Simulation summary

CaMg2 (#227) by r²SCAN -> energy of formation -0.13 eV/atom; vs measured: CaMg2 (P63/mmc): formation enthalpy = -40.18 kJ/mol (calorimetry)